When tetragonal AlTiLu2O6 in I4/m is calculated with MACE-MPA-0 (machine-learned potential) (remark: without LO-TO splitting), the ω_max(Γ) is 765 cm-1.
We ran SevenNet-0 (machine-learned potential) on trigonal Bi2Mg2Yb in P-3m1 (ε_biax = -2.4% in the (0001) plane) (remark: without LO-TO splitting) and found that its ω_max(Γ) is 195 cm-1.
When tetragonal AlRu2Nb in P4/mmm is calculated with revPBE (remark: without LO-TO splitting), the ω_max(Γ) is 366 cm-1.
When trigonal Nb2VCN2 in P-3m1 is calculated with MACE-MPA-0 (machine-learned potential) (remark: without LO-TO splitting), the ω_max(Γ) is 505 cm-1.
When tetragonal GaInN2 in P-4m2 ([110], [001] shear strain component = +5.4%) is calculated with PBEsol (remark: without LO-TO splitting), the ω_max(Γ) is 613 cm-1.
We ran MACE-MPA-0 (machine-learned potential) on monoclinic NbTaLu2O8 in C2 (remark: without LO-TO splitting) and found that its ω_max(Γ) is 789 cm-1.
When HfGeSi4Sb8 in I-4 is calculated with MACE-MPA-0 (machine-learned potential) (remark: without LO-TO splitting), the ω_max(Γ) is 306 cm-1.
When rhombohedral GaBP2 in R3m is calculated with PBEsol+D3(BJ) (remark: without LO-TO splitting), the ω_max(Γ) is 735 cm-1.
When trigonal Al2Co9Ge in P-3m1 is calculated with SevenNet-l3i5 (machine-learned potential) (remark: without LO-TO splitting), the ω_max(Γ) is 299 cm-1.
We ran PBEsol on an atomically thin sheet of GaInSe2 (remark: without LO-TO splitting) and found that its ω_max(Γ) is 267 cm-1.
We ran LDA on HfZrSe4 in P-4m2 (remark: without LO-TO splitting) and found that its ω_max(Γ) is 235 cm-1.
When trigonal GaIn3Se3S in P3m1 ((0001) biaxial strain, ε_∥ = +2.4%, ε_⊥ = 0) is calculated with PBE+D3(BJ) (remark: without LO-TO splitting), the ω_max(Γ) is 259 cm-1.
When monoclinic Nb3Ti5 in Pm is calculated with SevenNet-0 (machine-learned potential) (remark: without LO-TO splitting), the ω_max(Γ) is 162 cm-1.
We ran PET-MAD-S 1.6 (machine-learned potential) on cubic perovskite ZrBaO3 ([111] axis strained uniaxially by +1.2%) (remark: without LO-TO splitting) and found that its ω_max(Γ) is 484 cm-1. Measurements on unstrained ZrBaO3 (cubic perovskite, Pm-3m) find a highest zone-centre phonon of 516 cm⁻¹ (single crystal, infrared reflectivity with Kramers-Kronig analysis).
We ran PBE on an atomically thin sheet of Al2SeS (remark: without LO-TO splitting) and found that its ω_max(Γ) is 466 cm-1.
When tetragonal PtRu in P4/mmm (ε_biax = -1.6% in the (001) plane) is calculated with WC (remark: without LO-TO splitting), the ω_max(Γ) is 216 cm-1.
We ran LDA on cubic SnCs2Br6 in Fm-3m (remark: without LO-TO splitting) and found that its ω_max(Γ) is 216 cm-1. In the lab, it shows a highest zone-centre phonon of 222 cm⁻¹ (298 K, nu3 (t1u) mode).
When CuPt-ordered GaInSb2 (ε_biax = +1% in the (0001) plane) is calculated with PET-OMat-S (machine-learned potential) (remark: without LO-TO splitting), the ω_max(Γ) is 190 cm-1.
We ran LDA on TiSiO4 in P-6m2 (+2% uniaxial strain along [1-100]) (remark: without LO-TO splitting) and found that its ω_max(Γ) is 1203 cm-1.
We ran PET-OMAD-S (machine-learned potential) on tetragonal CdMg2PCl3 in P4/mmm (remark: without LO-TO splitting) and found that its ω_max(Γ) is 335 cm-1.
When GaP is calculated with PBEsol (remark: without LO-TO splitting), the ω_max(Γ) is 358 cm-1. Experiment gives GaP (F-43m) a highest zone-centre phonon of 365 cm⁻¹ (zincblende, quoted experimental phonon frequency).
When orthorhombic Zr2TiO6 in Immm is calculated with rigid-ion Morse (force field) (remark: without LO-TO splitting), the ω_max(Γ) is 861 cm-1.
When half-Heusler ScPdSb in F-43m (+2.25% biaxial strain in the (110) plane) is calculated with SevenNet-l3i5+D3(BJ) (machine-learned potential) (remark: without LO-TO splitting), the ω_max(Γ) is 217 cm-1.
When monoclinic VNb2TaO10 in Pm is calculated with PET-MAD-S 1.6 (machine-learned potential) (remark: without LO-TO splitting), the ω_max(Γ) is 968 cm-1.